Computed values

| Crystal | Space group | System | measured | Method | Remark | Result |
|---|---|---|---|---|---|---|
| NbLi3O4 | I-42m, no. 121 | - | - | PBEsol | without LO-TO splitting | maximum zone-center phonon frequency (no LO-TO splitting) 805 cm-1 |
| Mg2NBr | R3m, no. 160 | - | - | GLLB-SC | - | electron effective mass 0.25 m_e |
| Mo2BGa | P63/mmc, no. 194 | - | - | HSE06 | - | density of electronic states g(E) within roughly 0.2 eV on either side of the Fermi level 0.352 states/eV per atom |
| TaRbSe2 | P-6m2, no. 187 | - | - | SCAN | - | formation energy per atom -0.95 eV atom⁻¹ |
| wurtzite CdS | - | +1.5% shear strain between [0001] and [1-100] | CdS (F-43m): highest zone-centre phonon = 246 cm⁻¹ (film, 4.1 nm, 100 K, in situ resonant Raman) | PBEsol | without LO-TO splitting | maximum zone-center phonon frequency (no LO-TO splitting) 296 cm-1 |
| HfTa2Nb3N6 | P-6m2 | - | - | PET-OMat-S (machine-learned potential) | - | second-order elastic constant C44 161.2 GPa; isotropic Poisson ratio (VRH) 0.279; longitudinal wave speed cL in a polycrystal 6.935 km s⁻¹; transverse sound velocity vt of the polycrystalline aggregate 3.841 km s⁻¹; Debye temperature derived from elastic moduli 573.4 K |
| TlSbF6 | C2/m, no. 12 | -1% biaxial strain in the (001) plane | - | PBEsol | - | static dielectric constant ε0 7.6 |
| PtPd2NiGe2 | P-4m2 | - | - | SevenNet-l3i5 (machine-learned potential) | - | second-order elastic constant C44 1.33 GPa; isotropic Poisson ratio (VRH) 0.458; longitudinal wave speed cL in a polycrystal 3.880 km s⁻¹; transverse sound velocity vt of the polycrystalline aggregate 1.085 km s⁻¹; Debye temperature derived from elastic moduli 149.1 K |
| Mo2Ti3 | R-3m, no. 166 | +2% biaxial strain in the (0001) plane | - | HSE06 | - | V/N 16.5 Å³ per atom |
| NiPd | Pm-3m, no. 221 | - | - | WC | - | net magnetization 0.48 μB/atom |
| Fe4LaCa3C4 | I4mm, no. 107 | -1.5% biaxial strain in the (100) plane, other dimensions held | - | PBEsol | - | density of electronic states g(E) within roughly 0.4 eV on either side of the Fermi level 0.789 states/eV per atom; strain energy 4.021 meV per atom; mean in-plane stress (negative in compression) -2.718 GPa |
| Hg7S3Te4 | Imm2, no. 44 | - | - | BLYP | - | calculated band gap 0.00 eV |